How well do first-principles methods describe MoC3OS2Cl7 (Pc)?

Volume
- calculated, r2SCAN+U+rVV10: 22.19 Å³/atom
- lab: 23.39 Å³/atom (diffraction)